Relaxed structures from a DFT study of interstitial B in Si (Fd-3m)

They can include metastable forms, forms that only their symmetry keeps from distorting, and reference structures, such as a clean host or a free molecule. Many lattices were held, and may come from another functional.

A supercell with the defect (1 B and 64 Si atoms, charge -1), relaxed in r2SCAN:
65
Lattice="0 0 10.8796 0 -10.8796 0 10.8796 0 0" pbc="T T T"
Si 9.81 -3.01 0.167
B 8.446 -1.646 0.333
Si 0.602 -10.232 0.671
Si 6.138 -10.218 0.687
Si 3.469 -7.549 0.665
Si 8.849 -7.491 0.683
Si 6.152 -4.682 0.671
Si 3.411 -2.05 0.683
Si 0.855 -4.935 0.758
Si 7.553 -0.753 1.885
Si 4.797 -8.877 2.036
Si 7.486 -6.102 2.016
Si 2.022 -0.687 2.016
Si 10.2 -8.845 2.066
Si 2.177 -6.258 2.092
Si 4.764 -3.4 2.066
Si 10.482 -3.683 2.261
Si 8.828 -10.253 3.356
Si 3.396 -10.212 3.382
Si 0.7 -7.511 3.431
Si 6.132 -7.476 3.382
Si 3.431 -4.78 3.43
Si 8.842 -4.813 3.442
Si 0.733 -2.043 3.442
Si 6.173 -2.028 3.356
Si 7.495 -8.847 4.73
Si 4.767 -0.695 4.73
Si 2.05 -8.875 4.782
Si 4.795 -6.13 4.782
Si 10.214 -6.142 4.788
Si 2.062 -3.414 4.788
Si 7.491 -3.397 4.753
Si 10.197 -0.692 4.753
Si 0.684 -10.232 6.134
Si 6.1 -10.18 6.082
Si 3.404 -7.484 6.126
Si 8.835 -7.474 6.127
Si 0.673 -4.753 6.147
Si 6.152 -4.764 6.134
Si 3.394 -2.036 6.127
Si 8.847 -2.048 6.123
Si 10.209 -8.825 7.449
Si 4.745 -3.409 7.449
Si 7.458 -0.659 7.432
Si 4.759 -8.839 7.491
Si 2.043 -6.123 7.493
Si 7.521 -6.08 7.535
Si 10.194 -3.395 7.519
Si 2 -0.722 7.535
Si 3.376 -10.204 8.834
Si 8.796 -10.132 8.766
Si 0.673 -7.486 8.844
Si 6.124 -7.456 8.834
Si 3.406 -4.753 8.844
Si 6.052 -1.996 8.766
Si 8.858 -4.656 8.984
Si 0.576 -2.058 8.984
Si 2.013 -8.868 10.205
Si 7.461 -8.826 10.196
Si 4.787 -6.093 10.205
Si 10.23 -6.122 10.24
Si 2.042 -3.431 10.241
Si 7.42 -3.155 10.222
Si 4.746 -0.662 10.196
Si 9.954 -0.62 10.222

A supercell with the defect (1 B and 216 Si atoms, charge -1), relaxed in r2SCAN:
217
Lattice="0 0 16.3194 0 -16.3194 0 16.3194 0 0" pbc="T T T"
Si 15.24 -3.001 0.174
B 13.876 -1.636 0.319
Si 0.588 -15.678 0.665
Si 6.112 -15.642 0.676
Si 11.542 -15.622 0.682
Si 3.372 -12.943 0.673
Si 8.838 -12.918 0.669
Si 14.271 -12.921 0.672
Si 0.68 -10.205 0.681
Si 6.15 -10.23 0.673
Si 11.562 -10.192 0.676
Si 3.485 -7.565 0.679
Si 8.863 -7.452 0.673
Si 14.292 -7.482 0.687
Si 6.125 -4.76 0.681
Si 11.598 -4.668 0.665
Si 3.402 -2.053 0.687
Si 8.841 -2.032 0.672
Si 0.852 -4.932 0.758
Si 12.973 -0.733 1.863
Si 4.749 -14.286 2.035
Si 10.188 -14.268 2.029
Si 15.628 -14.277 2.046
Si 2.037 -11.567 2.042
Si 7.494 -11.574 2.039
Si 12.918 -11.558 2.036
Si 10.206 -8.829 2.036
Si 15.646 -8.847 2.05
Si 7.488 -6.117 2.042
Si 12.926 -6.093 2.017
Si 4.767 -3.406 2.05
Si 10.197 -3.389 2.046
Si 2.013 -0.686 2.017
Si 7.478 -0.679 2.036
Si 4.816 -8.896 2.051
Si 2.18 -6.259 2.085
Si 15.926 -3.687 2.276
Si 14.264 -15.694 3.333
Si 11.614 -2.025 3.334
Si 3.382 -15.649 3.385
Si 8.845 -15.64 3.392
Si 0.674 -12.922 3.402
Si 6.12 -12.929 3.393
Si 11.56 -12.925 3.392
Si 3.411 -10.219 3.403
Si 8.849 -10.2 3.393
Si 14.281 -10.204 3.402
Si 0.705 -7.515 3.419
Si 6.139 -7.491 3.403
Si 11.569 -7.462 3.385
Si 3.435 -4.785 3.419
Si 8.842 -4.754 3.402
Si 14.287 -4.821 3.449
Si 0.741 -2.047 3.448
Si 6.124 -2.041 3.402
Si 12.927 -14.312 4.723
Si 12.928 -3.392 4.738
Si 10.232 -0.687 4.723
Si 15.631 -0.689 4.738
Si 2.034 -14.286 4.757
Si 7.48 -14.287 4.754
Si 4.765 -11.575 4.765
Si 10.207 -11.56 4.754
Si 15.638 -11.563 4.765
Si 2.052 -8.867 4.78
Si 7.495 -8.845 4.765
Si 12.924 -8.83 4.753
Si 15.656 -6.16 4.786
Si 4.787 -6.132 4.779
Si 10.207 -6.114 4.757
Si 2.08 -3.417 4.786
Si 7.483 -3.398 4.766
Si 4.75 -0.684 4.752
Si 0.674 -15.653 6.109
Si 6.113 -15.644 6.11
Si 11.562 -15.642 6.105
Si 3.399 -12.932 6.121
Si 8.838 -12.918 6.109
Si 14.275 -12.94 6.101
Si 0.682 -10.216 6.136
Si 6.123 -10.203 6.119
Si 11.563 -10.193 6.11
Si 3.406 -7.485 6.129
Si 8.853 -7.479 6.122
Si 14.291 -7.503 6.139
Si 0.687 -4.767 6.124
Si 6.136 -4.762 6.136
Si 11.574 -4.754 6.109
Si 3.423 -2.051 6.138
Si 8.86 -2.035 6.102
Si 14.284 -2.045 6.112
Si 4.757 -14.289 7.482
Si 10.198 -14.278 7.464
Si 15.638 -14.287 7.473
Si 2.042 -11.574 7.489
Si 7.481 -11.561 7.479
Si 12.923 -11.557 7.465
Si 4.764 -8.844 7.487
Si 10.21 -8.837 7.483
Si 15.645 -8.849 7.497
Si 2.043 -6.122 7.492
Si 7.494 -6.121 7.489
Si 12.928 -6.117 7.477
Si 4.769 -3.405 7.496
Si 10.207 -3.398 7.473
Si 15.642 -3.402 7.48
Si 2.037 -0.689 7.476
Si 7.478 -0.683 7.465
Si 12.921 -0.681 7.471
Si 3.392 -15.647 8.841
Si 8.829 -15.633 8.821
Si 14.278 -15.641 8.836
Si 0.676 -12.93 8.842
Si 6.115 -12.92 8.836
Si 11.553 -12.909 8.821
Si 3.398 -10.203 8.844
Si 8.84 -10.195 8.836
Si 14.276 -10.193 8.841
Si 6.123 -7.478 8.844
Si 11.567 -7.472 8.841
Si 8.85 -4.755 8.842
Si 14.281 -4.757 8.844
Si 0.677 -2.041 8.844
Si 6.114 -2.037 8.841
Si 11.562 -2.038 8.836
Si 0.678 -7.476 8.854
Si 3.397 -4.757 8.854
Si 2.03 -14.293 10.205
Si 7.471 -14.279 10.196
Si 12.912 -14.264 10.177
Si 4.756 -11.562 10.203
Si 10.199 -11.551 10.197
Si 15.637 -11.547 10.186
Si 2.04 -8.839 10.207
Si 7.483 -8.836 10.203
Si 12.928 -8.818 10.214
Si 4.759 -6.12 10.207
Si 10.213 -6.11 10.206
Si 15.637 -6.11 10.217
Si 2.03 -3.397 10.217
Si 7.467 -3.398 10.187
Si 12.919 -3.395 10.204
Si 4.738 -0.688 10.214
Si 10.184 -0.673 10.177
Si 15.635 -0.679 10.204
Si 11.538 -15.618 11.524
Si 14.269 -12.893 11.529
Si 8.813 -2.029 11.53
Si 0.676 -15.648 11.573
Si 6.103 -15.638 11.556
Si 3.391 -12.924 11.557
Si 8.831 -12.911 11.552
Si 0.674 -10.196 11.562
Si 6.117 -10.197 11.559
Si 11.558 -10.183 11.557
Si 3.396 -7.476 11.569
Si 8.845 -7.471 11.558
Si 14.271 -7.445 11.595
Si 6.116 -4.754 11.562
Si 11.569 -4.755 11.573
Si 0.665 -4.744 11.585
Si 3.365 -2.031 11.594
Si 14.277 -2.037 11.565
Si 4.742 -14.284 12.924
Si 10.188 -14.268 12.91
Si 15.63 -14.238 12.875
Si 2.034 -11.562 12.919
Si 7.473 -11.553 12.921
Si 12.915 -11.545 12.911
Si 4.758 -8.838 12.924
Si 10.204 -8.822 12.924
Si 15.639 -8.829 12.925
Si 2.035 -6.114 12.932
Si 7.482 -6.114 12.92
Si 4.749 -3.399 12.925
Si 10.158 -3.391 12.875
Si 7.465 -0.675 12.911
Si 12.889 -0.65 12.876
Si 12.941 -6.056 12.988
Si 15.624 -3.385 12.959
Si 1.976 -0.702 12.988
Si 14.224 -15.553 14.197
Si 11.473 -1.984 14.197
Si 3.377 -15.648 14.28
Si 8.816 -15.622 14.268
Si 0.668 -12.92 14.273
Si 6.106 -12.917 14.273
Si 11.542 -12.896 14.268
Si 3.398 -10.205 14.277
Si 8.838 -10.186 14.273
Si 14.277 -10.192 14.278
Si 0.681 -7.479 14.295
Si 6.125 -7.477 14.277
Si 11.568 -7.457 14.281
Si 3.399 -4.761 14.295
Si 8.84 -4.748 14.274
Si 6.112 -2.038 14.278
Si 14.291 -4.642 14.427
Si 0.563 -2.051 14.427
Si 1.99 -14.315 15.64
Si 7.463 -14.27 15.635
Si 12.884 -14.255 15.628
Si 4.747 -11.57 15.642
Si 15.633 -11.558 15.638
Si 10.19 -11.543 15.635
Si 2.048 -8.848 15.645
Si 7.491 -8.827 15.642
Si 12.922 -8.827 15.64
Si 4.768 -6.128 15.645
Si 10.235 -6.07 15.64
Si 7.478 -3.394 15.638
Si 12.848 -3.138 15.649
Si 4.747 -0.683 15.639
Si 10.175 -0.644 15.628
Si 15.378 -0.609 15.649
Si 15.666 -6.113 15.681
Si 2.033 -3.426 15.681

A supercell with the defect (1 B and 64 Si atoms, charge -1), relaxed in HSE06 with r2SCAN's correction to the forces for the k-mesh:
65
Lattice="0 0 10.8634 0 -10.8634 0 10.8634 0 0" pbc="T T T"
Si 9.794 -3.004 0.177
B 8.433 -1.643 0.328
Si 0.591 -10.211 0.661
Si 6.127 -10.2 0.681
Si 3.462 -7.536 0.658
Si 8.831 -7.474 0.675
Si 6.137 -4.665 0.661
Si 3.4 -2.041 0.675
Si 0.857 -4.93 0.757
Si 7.538 -0.749 1.876
Si 4.785 -8.859 2.028
Si 7.467 -6.084 2.006
Si 2.01 -0.677 2.006
Si 10.177 -8.823 2.06
Si 2.174 -6.248 2.089
Si 4.749 -3.387 2.06
Si 10.471 -3.681 2.264
Si 8.807 -10.232 3.344
Si 6.158 -2.017 3.344
Si 3.384 -10.19 3.369
Si 0.692 -7.493 3.421
Si 6.116 -7.458 3.369
Si 3.419 -4.766 3.421
Si 8.821 -4.803 3.434
Si 0.73 -2.031 3.434
Si 7.476 -8.825 4.717
Si 7.472 -3.383 4.742
Si 4.751 -0.686 4.717
Si 10.173 -0.682 4.742
Si 2.04 -8.854 4.771
Si 4.78 -6.113 4.771
Si 10.19 -6.125 4.779
Si 2.051 -3.4 4.779
Si 0.677 -10.21 6.119
Si 6.084 -10.157 6.065
Si 3.392 -7.466 6.112
Si 8.815 -7.457 6.112
Si 6.136 -4.751 6.119
Si 0.663 -4.737 6.133
Si 3.384 -2.025 6.112
Si 8.828 -2.038 6.109
Si 10.187 -8.801 7.433
Si 4.727 -3.397 7.433
Si 7.438 -0.648 7.414
Si 4.743 -8.817 7.476
Si 2.03 -6.104 7.478
Si 7.502 -6.062 7.52
Si 10.17 -3.38 7.508
Si 1.988 -0.713 7.52
Si 8.775 -10.107 8.742
Si 6.033 -1.985 8.742
Si 3.364 -10.181 8.816
Si 0.664 -7.464 8.827
Si 6.107 -7.438 8.816
Si 3.391 -4.737 8.827
Si 8.833 -4.644 8.962
Si 0.569 -2.044 8.963
Si 2 -8.844 10.186
Si 7.441 -8.805 10.176
Si 4.77 -6.074 10.187
Si 10.205 -6.098 10.224
Si 2.024 -3.415 10.224
Si 7.398 -3.137 10.198
Si 4.731 -0.652 10.176
Si 9.926 -0.609 10.199

A supercell with the defect (1 B and 64 Si atoms, charge -1), relaxed in PBEsol with r2SCAN's correction to the forces for the k-mesh:
65
Lattice="0 0 10.8716 0 -10.8716 0 10.8716 0 0" pbc="T T T"
Si 9.826 -3.03 0.103
B 8.446 -1.652 0.32
Si 0.592 -10.214 0.663
Si 6.145 -10.222 0.687
Si 3.47 -7.547 0.651
Si 8.838 -7.48 0.677
Si 6.138 -4.669 0.663
Si 3.403 -2.043 0.677
Si 0.86 -4.937 0.76
Si 7.561 -0.767 1.883
Si 4.795 -8.872 2.028
Si 7.467 -6.088 2.005
Si 2.012 -0.672 2.005
Si 10.183 -8.829 2.066
Si 2.182 -6.26 2.095
Si 4.752 -3.388 2.066
Si 10.462 -3.666 2.245
Si 3.386 -10.195 3.371
Si 8.813 -10.24 3.352
Si 0.692 -7.498 3.428
Si 6.118 -7.463 3.371
Si 3.421 -4.769 3.428
Si 8.819 -4.796 3.427
Si 0.72 -2.024 3.427
Si 6.163 -2.018 3.352
Si 7.479 -8.829 4.721
Si 4.752 -0.684 4.721
Si 2.041 -8.862 4.778
Si 4.785 -6.118 4.778
Si 10.195 -6.119 4.773
Si 2.042 -3.4 4.773
Si 7.473 -3.386 4.75
Si 10.181 -0.678 4.75
Si 0.683 -10.222 6.131
Si 6.086 -10.163 6.069
Si 3.395 -7.472 6.118
Si 8.821 -7.456 6.113
Si 6.145 -4.76 6.13
Si 0.661 -4.738 6.134
Si 3.379 -2.026 6.113
Si 8.836 -2.041 6.114
Si 10.197 -8.803 7.434
Si 4.727 -3.402 7.434
Si 7.443 -0.649 7.419
Si 4.747 -8.824 7.484
Si 2.03 -6.107 7.48
Si 7.511 -6.068 7.538
Si 10.178 -3.383 7.515
Si 1.991 -0.717 7.538
Si 8.781 -10.111 8.746
Si 6.035 -1.986 8.746
Si 3.371 -10.189 8.825
Si 0.664 -7.469 8.832
Si 6.112 -7.447 8.826
Si 3.392 -4.741 8.832
Si 8.839 -4.64 8.982
Si 0.563 -2.046 8.983
Si 2 -8.851 10.192
Si 7.448 -8.815 10.189
Si 4.774 -6.076 10.193
Si 10.215 -6.103 10.234
Si 2.027 -3.421 10.234
Si 7.396 -3.132 10.219
Si 4.738 -0.653 10.188
Si 9.926 -0.601 10.219
